Computed values

Measurements on SnTe (Fm-3m) find a volume of 31.55 Å³/atom (diffraction).
Task: estimate the PBEsol result for rock-salt SnTe [Fm-3m, No. 225].
Answer: volume per atom 31.1 Å^3/atom